crystal & space group & system & theory & remark & result & measured \\
\hline
Cd3SSeTe & P3m1 & - & PBE+D3 & - & elastic stiffness c44 10.41 GPa; polycrystalline Poisson's ratio ν (Hill average) 0.381; v$_{L}$ (polycrystal) 3.458 km s⁻¹; transverse elastic wave velocity in the polycrystal 1.514 km s⁻¹; Debye temperature from elastic wave velocities 164.8 K & - \\
WTi3SSe7 & P3m1 & on the lattice of WMo3SSe7 & rev-vdW-DF2 & - & average nearest-neighbor distance 2.513 Å; Ti-site bond length averaged over the 6 nearest neighbours 2.513 Å & - \\
pyrite-type ruthenium dioxide & - & - & DFT-r2SCAN & - & ΔE$_{f}$ -1.16 eV/atom & RuO2 (P42/mnm): formation enthalpy -72 kcal/mol (298 K) \\
MnSiN2 & Cm & -1.5% uniaxial strain along [001] & SevenNet-0+D3(BJ) (machine-learned potential) & - & average volume per atom 9.9 Å3/atom & unstrained MnSiN2 (Pna21): volume 10.83 Å³/atom (diffraction) \\
α-Ti & P63/mmc & +2.4% biaxial strain in the (0001) plane, other dimensions held & GFN1-xTB (tight binding) & - & strain energy 26.97 meV atom⁻¹; average in-plane normal stress (+ tensile, − compressive) 7.669 GPa & - \\
Mn$_{2}$S$_{2}$Se & - & ultrathin sheet & DFT-PBEsol & - & theoretical energy band gap 0.00 eV & - \\
AlN$_{4}$Y$_{3}$ & Cmmm, orthorhombic & ordered Imma structure & PW91 & doubtful: it includes the strain energy of another functional's geometry & ΔE$_{f}$ -1.43 eV/atom & - \\
Ag$_{2}$Al$_{3}$Co$_{2}$ & Cm, monoclinic & - & EAM (force field) & doubtful: it relaxed to a cell whose proportions differ from the given one's by over 8% & average volume per atom 15.2 Å3/atom & - \\
L12 Ni3Pt & Pm-3m & - & r2SCAN+rVV10 & - & average volume per atom 11.8 Å3/atom & - \\
Cu3TaAs2I2 & Cmm2 & - & DFT-PBEsol & - & unit cell dimension a 8.085 Å; b 8.180 Å; c lattice constant 5.827 Å; ρ 6.680 g cm⁻³; average nearest-neighbor distance 2.453 Å; minimum first-shell coordination distance d$_{min}$ of As 2.377 Å & - \\
PbO & - & sheet & DFT-HSE06 & - & ionization potential (IP) 5.32 eV & - \\
HfO$_{6}$Pb$_{2}$Sn & P4/mmm, tetragonal & constrained to the Pb$_{2}$SnTiO$_{6}$ lattice & DFT-PBE & doubtful & hole effective mass m$_{h}$* harmonically averaged over directions 0.491 m₀ & - \\